Calculated properties

When Cd7Se6Te (space group I-4m2, tetragonal) is calculated with HISS, the computed widest gap near the Fermi level is 1.649 eV and the computed gap between filled and empty levels is 1.649 eV.
When Na substituting for Ba in BaZrO3 (space group I4/mcm) (25% Na) is calculated with SCAN+rVV10, the computed widest gap near the Fermi level is 3.966 eV and the computed gap between filled and empty levels is 0.000 eV. As measured, undoped BaZrO3 (Pm-3m) has a band gap of 5.1 eV (powder, UV-vis diffuse reflectance).
We ran DFT (PBEsol) on Sn-site Ga in MgAg2SnTe4 (space group I-4, tetragonal) (1 in 5) and found that its computed widest gap near the Fermi level is 0.243 eV and its computed gap between filled and empty levels is 0.000 eV.
When Tl-site Pb in Rb2NaTlF6 (space group Fm-3m, cubic) (1 in 4) is calculated with r2SCAN meta-GGA, the computed widest gap near the Fermi level is 3.198 eV and the computed gap between filled and empty levels is 0.525 eV.
We ran DFT (PBEsol) on Sn-site Ga in cubic WSnO4 (1 in 4) (remark: doubtful) and found that its computed widest gap near the Fermi level is 1.473 eV. Measurements on undoped WSnO4 (β, P213) find an optical gap of 2.91 eV (powder, microcubes).
We ran HSE06 hybrid DFT on B-site Cd in cubic BN (1 in 27) and found that its computed widest gap near the Fermi level is 4.238 eV, its computed gap between filled and empty levels is 0.000 eV, its net spin moment of the cell is 1 μB and its largest spin moment on one atom is 0.135 μB. Measurements on undoped BN (zincblende, F-43m) find a band gap of 6.4 eV (300 K, indirect).
When Ga-site Pb in Ga2Te5 (space group I4/m, tetragonal) (1 in 16) is calculated with HSE06 hybrid DFT, the computed widest gap near the Fermi level is 0.648 eV, the net spin moment of the cell is 1 μB and the largest spin moment on one atom is 0.151 μB. As measured, Ga2Te5 (I4/m) has a smallest direct gap of 1.36 eV (film, optical absorption corrected for scattering).
We ran r2SCAN meta-GGA on the neutral Na vacancy in Na2IrF6 (space group P-31m, trigonal) (27-atom cell) and found that its computed widest gap near the Fermi level is 2.447 eV and its computed gap between filled and empty levels is 0.000 eV.
We ran HSE06+D3(BJ) on S-site Cl in Sb2SSeI2 (space group Pm, monoclinic) (1 in 4) and found that its computed widest gap near the Fermi level is 1.329 eV and its computed gap between filled and empty levels is 0.000 eV.
We ran DD-RSH-CAM on the neutral O vacancy (site 5 of 10) in ordered Sc2Hf0.5Ti0.5O5 (space group Cm, monoclinic) (48-atom cell) and found that its computed widest gap near the Fermi level is 4.397 eV and its computed gap between filled and empty levels is 2.224 eV.
We ran B3PW91 on Sr-site Ba (8-fold site) in SrHfO3 (space group Cmcm, orthorhombic) (1 in 8) and found that its computed widest gap near the Fermi level is 5.792 eV and its computed gap between filled and empty levels is 5.792 eV. Measurements on undoped SrHfO3 (cubic perovskite, Pm-3m) find a band gap of 6.1 eV.
When Cu-site P in stannite-type Cu2ZnGeS4 (1 in 10) is calculated with GW (G0W0 from HSE06), the computed widest gap near the Fermi level is 1.731 eV and the computed gap between filled and empty levels is 1.731 eV. Measurements on undoped Cu2ZnGeS4 (stannite, I-42m) find a band gap of 2.25 eV (300 K, direct).
When Si-site Se in MgSiO3 post-perovskite (25% Se) is calculated with r2SCAN meta-GGA, the computed widest gap near the Fermi level is 2.235 eV and the computed gap between filled and empty levels is 2.235 eV. As measured, undoped MgSiO3 (enstatite, Pbca) has a band gap of 8.8 eV (300 K, normal-incidence specular reflectance).
When S-site Te in Na5Co2S4Br (space group Imm2, orthorhombic) (1 in 12) is calculated with r2SCAN0, the computed widest gap near the Fermi level is 4.318 eV, the computed gap between filled and empty levels is 4.318 eV, the net spin moment of the cell is 0.000 μB and the largest spin moment on one atom is 2.585 μB.
We ran DD-r2SCANH on the neutral I vacancy (next to 6 Sr) in SrCaNI (space group P-6m2, hexagonal) (32-atom cell) and found that its computed widest gap near the Fermi level is 1.403 eV and its computed gap between filled and empty levels is 0.000 eV.
We ran B3LYP on Bi2Sb4S2Te7 (space group P3m1, trigonal) and found that its computed widest gap near the Fermi level is 0.842 eV and its computed gap between filled and empty levels is 0.842 eV.
We ran r2SCAN-L on O-site H (3-fold site) in LaAlGeO5 (space group C2/c, monoclinic) (1 in 20) and found that its computed widest gap near the Fermi level is 3.943 eV and its computed gap between filled and empty levels is 0.000 eV.
We ran HSE06 hybrid DFT on ordered Sn0.25Ge0.75Te (space group Pm, monoclinic) and found that its computed widest gap near the Fermi level is 0.605 eV and its computed gap between filled and empty levels is 0.605 eV.
When WSSe (space group Pnma, orthorhombic) is calculated with GFN1-xTB (tight binding) (remark: doubtful: it relaxed to a cell whose proportions differ from the given one's by over 8%), the computed widest gap near the Fermi level is 1.565 eV and the computed gap between filled and empty levels is 1.565 eV. In experiments on WSSe (P3m1), the optical gap is 1.84 eV (film, 1 layer, photoluminescence band centre).
When MgCu2GeTe4 (space group I-42m) is calculated with AM05+U, the computed widest gap near the Fermi level is 0.355 eV and the computed gap between filled and empty levels is 0.299 eV.
When the neutral S vacancy in Cs2Zn3S4 (space group Ibam, orthorhombic) (36-atom cell) is calculated with r2SCAN meta-GGA, the computed widest gap near the Fermi level is 2.509 eV and the computed gap between filled and empty levels is 2.509 eV.
We ran HSE06 hybrid DFT on Ag-site Ni in AgCuCdGeSe4 (space group I-4, tetragonal) (1 in 4) and found that its computed widest gap near the Fermi level is 0.613 eV, its computed gap between filled and empty levels is 0.613 eV, its net spin moment of the cell is 1 μB and its largest spin moment on one atom is 0.958 μB.
When a neutral H interstitial in CaSb2O4 (space group C2/m) (28-atom cell) is calculated with HSE06+D3(BJ) (remark: doubtful: a hybrid seldom loses a moment, so this one has probably kept a false state from its start), the computed widest gap near the Fermi level is 2.744 eV, the computed gap between filled and empty levels is 0.000 eV, the net spin moment of the cell is 0.000 μB and the largest spin moment on one atom is 0.000 μB.
We ran HISS on KNa2SbCl6 (space group R3, rhombohedral) and found that its computed widest gap near the Fermi level is 4.963 eV and its computed gap between filled and empty levels is 4.963 eV.